Computed values

| Formula | Symmetry | System | Theory | Remark | Computed energy gap [eV] | expt. |
|---|---|---|---|---|---|---|
| YSc₂AlN₄ | R3̄m, No. 166 | +1.6% biaxial strain in the (10-10) plane | AM05 | doubtful: the gap is so narrow that the bands may be crossed or inverted | 0.14 | - |
| Cu2Al2Te3Se | C2 | - | HSE06 hybrid DFT | - | 2.06 | - |
| Pd₅AuAg₂ | P2/m, No. 10 | - | optB86b-vdW | - | 0.00 | - |
| D022 NbPd₃ | - | -0.5% biaxial strain in the (110) plane | HSE06 hybrid DFT | - | 0.00 | - |
| RuB2-type OsB₂ | - | -1% biaxial strain in the (001) plane | HSE06 hybrid DFT | - | 0.00 | unstrained OsB2 (Pmmn): band gap = 0 eV (a metal, no gap) |
| CoCrF₆ | R3̄, No. 148 | on the lattice of CoWF6 | PBEsol+DMFT | - | 3.25 | - |
| Hf₄O | Pm3̄m, No. 221 | - | WC | - | 0.00 | - |
| CaPdP₂O₆ | R3, No. 146 | - | HSE06 hybrid DFT | - | 2.42 | - |
| CdZn₄S₄Se | I4̄m2, No. 119 | - | DD-r²SCANH | - | 3.22 | - |
| CdIn₄Sb₄Se | R3m, No. 160 | - | HSE06 hybrid DFT | - | 0.27 | - |
| Cr₄C₅ | I4/m, No. 87 | - | HSE06 hybrid DFT | - | 0.00 | - |
| TaHf₄VC₃ | P3m1, No. 156 | - | HSE06 hybrid DFT | - | 0.00 | - |
| S | C222₁, No. 20 | +1.5% biaxial strain in the (001) plane | HSE06+D3 | - | 2.95 | unstrained S (Fddd): band gap = 2.65 eV (direct) |
| InGa₄PAs₄ | R3m, No. 160 | +1.5% biaxial strain in the (0001) plane, other dimensions held | DD-RSH-CAM | - | 0.73 | - |
| SrO2 | Cmcm | - | TPSS | - | 3.08 | - |
| LaPd₄Al₃ | R3̄m, No. 166 | - | DFT-LDA | - | 0.00 | - |